DFT results

[MACE-MPA-0 (machine-learned potential)] RbNaTiO3 (C2/c): ΔHf = -2.57 eV/atom
[PBEsol] L1₁-ordered PtCu: unit-cell edge length a = 2.699 Å, unit-cell parameter c = 12.80 Å, crystallographic density Dx = 15.95 g/cm3, mean NN distance = 2.642 Å, shortest interatomic distance = 2.642 Å; vs measured: a = 2.7, c = 12.9 Å (L1_1 (rhombohedral, ordered)); PtCu (hongshiite, R-3m): density = 15.75 g/cm³
[optB88-vdW] ZrNbC2 (R-3m), (11-20) surface, 8.0 Å film (remark: doubtful: it includes the strain energy of another functional's geometry): surface formation energy = 3.31 J m-2
[PBE+D3(BJ)] MgCdZn2Si2O8 (C2/m) (remark: doubtful: it includes the strain energy of another functional's geometry): ΔHf = -2.11 eV/atom
[LDA] ordered GaTe0.5Se0.5 (R3m), two-dimensional crystal, 3 layers thick: calculated lowest direct band-gap energy E_dir = 0.610 eV; vs measured: GaTe0.5Se0.5 (alloy, monoclinic, C2/m): band gap = 1.8 eV (nanostructure, photoluminescence)
[r2SCAN] ZnCdTi3O8 (R3m): ΔHf = -2.68 eV/atom
[optB86b-vdW] ordered PbSe0.8Te0.2 (100) surface (C2/m), 6.3 Å thick (remark: doubtful: it includes the strain energy of another functional's geometry): surface formation energy = 0.64 J m-2
[PBE] ordered Mg0.5Cd0.5O (P4/mmm): B0 = 137 GPa
[PBEsol] ordered Hf0.25Zr0.75O2 (Amm2), Y at the Zr position (site 2 of 2), on 1 of 6 sublattice sites: substitution energy E_sub = 2.16 eV
[PBEsol] AlTaO4 (Cmmm), Si at the Al position, on 1 of 4 sublattice sites: total magnetization of the cell = 0.968 μ_B, largest on-site spin moment = 0.300 μ_B
[r2SCAN] YAuSn (10-10) surface (P6_3mc), 8.2 Å thick: E_vac − EF = 4.54 eV
[r2SCAN] TaMo3Se8, Sb substituting for Mo (site 2 of 3) in a sheet, 1 in 9: density of electronic states g(E) within roughly 0.4 eV on either side of the Fermi level = 0.301 states/eV per atom
[LDA] KTiPBr (R3m): net spin moment = 0.25 Bohr magnetons per atom
[PBE] Hf2Ti2AlN3 (P6_3/mmc), Zr at the Hf position, dopant: Zr, 8.33%: density of electronic states g(E) within roughly 0.4 eV on either side of the Fermi level = 0.294 states/eV per atom
[LAK] LiAg2Cd (Fm-3m), neutral Ag antisite on the Cd site, 32-atom host supercell: density of electronic states g(E) within roughly 0.4 eV on either side of the Fermi level = 0.298 states/eV per atom
[LDA] NaIn (110) surface (Pm-3m), 13.4 Å thick: density of electronic states g(E) within roughly 0.2 eV on either side of the Fermi level = 0.529 states/eV per atom